First-principles data

crystal & symmetry & functional & mean atomic volume [A^3/atom] & expt. \\
\hline
CaLaPd$_2$ & Amm2 & r²SCAN & 24.4 & - \\
CaYIrO$_6$ & P$\bar{3}$1c & r²SCAN & 13.7 & - \\
VMoNi & P4/nmm & r²SCAN & 13.1 & - \\
Fe$_{13}$Zn$_3$ & Amm2 & r²SCAN & 12.1 & - \\
LiNp$_2$I$_8$ & P$\bar{1}$ & r2SCAN+rVV10 & 42.5 & - \\
FrNdCdSe$_3$ & Cmcm & r2SCAN+rVV10 & 33.2 & - \\
Mn$_3$O$_4$(OH)$_2$ & C2/m & r2SCAN+U & 9.0 & - \\
MgPtZn & P$\bar{6}$m2 & r²SCAN & 15.8 & - \\
Ba4YCo3O12 & Cm & r2SCAN+U & 13.6 & - \\
Sc$_8$RhCu$_2$ & C2/m & r²SCAN & 20.2 & - \\
Sc$_3$Hf$_2$TaN$_6$ & C2/m & r²SCAN & 11.2 & - \\
UBa3LiS6 & R-3c & r2SCAN+rVV10 & 27.1 & - \\
C$_8$H$_8$Cl$_2$Pt & P2$_1$/c & r2SCAN+rVV10 & 10.9 & - \\
La$_2$NiOsO$_6$ & R$\bar{3}$ & r2SCAN+U & 12.3 & - \\
Ti$_5$Ga$_2$As & Amm2 & r²SCAN & 16.1 & - \\
Ni$_7$Sn$_2$SiP$_2$ & I4/mmm & r²SCAN & 14.2 & - \\
ZrMn$_2$P$_2$ & I4/mmm & r²SCAN & 13.6 & - \\
V4NiPt5 & P4/mmm & r²SCAN & 13.9 & - \\
Ag3OsBr2F6 & C2/m & r²SCAN & 18.7 & - \\
Y$_2$RuIrGe$_2$ & Pmc2$_1$ & r²SCAN & 18.7 & - \\
V$_2$Ru$_2$Ga & Cmcm & r²SCAN & 13.4 & - \\
CaSc$_3$Zn$_4$ & P4/mmm & r²SCAN & 19.6 & - \\
Cs3LiPu2Br9 & P-3m1 & r2SCAN+rVV10 & 36.1 & - \\
MgPd$_{14}$Al & P4/mmm & r²SCAN & 14.8 & - \\
LaZn$_3$Si$_2$ & C2/m & r²SCAN & 18.4 & - \\
Cs$_3$SrCu$_2$(SCN)$_7$ & I$\bar{4}$2m & r²SCAN & 21.7 & - \\
YAl$_2$Ge$_2$ & P$\bar{3}$m1 & r²SCAN & 20.7 & volume = 20.52 Å³/atom (diffraction) \\
Tl$_3$Bi$_2$PuSe$_6$ & C2/m & r2SCAN+rVV10 & 29.7 & - \\
half-Heusler ScAuSn & - & r²SCAN & 22.5 & volume = 22.04 Å³/atom (diffraction) \\
CoGeAsO$_6$ & C2/c & r2SCAN+U & 9.6 & - \\
Y$_3$PtGa$_3$Ge$_2$ & P$\bar{6}$2m & r²SCAN & 19.8 & - \\
KTlTeF$_6$ & P$\bar{3}$1c & r²SCAN & 20.6 & - \\